HSE run on tetragonal PaAlO4 (I41/a, #88) finished: calculated smallest valence-to-conduction band separation at the same k-point = 4.62 eV
HSE run on fourfold vacancy in polar HfO2 at Δμ(O) = −4.13 eV finished: E_rel (first electron) = 1.36 eV, E_bind = 0.000 eV
GGA-PBE run on orthorhombic PtCa2 (Pnnm, #58) finished: heat of formation = -0.69 eV atom⁻¹
r²SCAN+rVV10 run on triclinic NbRbO3 finished: average volume per atom = 17.9 Å³/atom; vs lab value: volume 17.27 Å³/atom (diffraction)
r²SCAN+rVV10 run on tetragonal BiLaOS2 (P4/nmm, #129) finished: heat of formation = -1.99 eV atom⁻¹
HSE run on TlZnCl3 (P63/mmc) finished: calculated smallest valence-to-conduction band separation at the same k-point = 4.57 eV
r²SCAN+rVV10 run on rhombohedral Sc2CCl2 (R3m, #160) finished: heat of formation = -1.65 eV atom⁻¹
VASP (PBE, full mesh) run on Se–Ga in 8 µm of silicon, doped to 2e14 cm⁻³ finished: Et − Ev of the first level = 0.792 eV, E_CBM − E(last level) = 0.363 eV, common logarithm of the dark current = -17.9 A/cm²
band alignment (HSE06, as a correction to r²SCAN+rVV10) run on hexagonal RhAgO2 (P63/mmc, #194), (10-10) face, against: TiO2 finished: CBO with respect to rutile TiO2 (HSE06, lowest-energy surface) = 1.14 eV, VBO relative to rutile TiO2 (HSE06, positive for a VBM below that of the rutile) = -2.38 eV, HSE06 barrier height min(Φe, Φh) from TiO2 (rutile) = -2.38 eV
r²SCAN+rVV10 run on orthorhombic SrI2O6 (Aea2, #41) finished: theoretical density = 5.26 g/cm³, cohesive energy = 3.63 eV atom⁻¹; vs lab value: SrI2O6 (P-1): density 5.045 g/cm³ (288 K)
r²SCAN+rVV10 run on hexagonal BeBaSi (P63/mmc, #194), (0001) face finished: work function Φ = 1.69 eV
Our DFT code (PBEsol with a tuned U) run on h⁺ in Al2O3 (corundum) at 0% and −2% strain finished: EST = 0.565 eV, polaron hopping barrier = 0.504 eV, optical detrapping energy = 2.53 eV
PET-MAD corrected by r²SCAN, by classical dynamics run on NaH (Fm-3m), element: H, temperature: 600, vacancies: 2 (remark: an upper limit) finished: base-10 logarithm of the hydrogen tracer diffusivity D* (or its upper bound) at 600 K and 2% vacancies on the H sublattice, by MD using a DFT-corrected machine-learning potential = -6.89 cm²/s, log H-ion conductivity (or upper bound) at 600 K with 2% H vacancies = -1.71 log₁₀ of S/cm
vdW-DF3-opt2 run on La2TeBr2 (P-3m1) finished: average volume per atom = 33.7 Å³/atom
GGA-PBE run on V7Pt (I4/mmm), (112) surface finished: specific surface energy = 2.75 J m⁻²
r²SCAN run on orthorhombic SnCoSc (Pnma, #62) finished: saturation magnetisation μ_0M_s = 0.00 T, magnitude of the spin polarisation P at the Fermi energy = 0.0 %, ferromagnetic stabilization energy relative to the lowest competing magnetic order = -64 meV per magnetic atom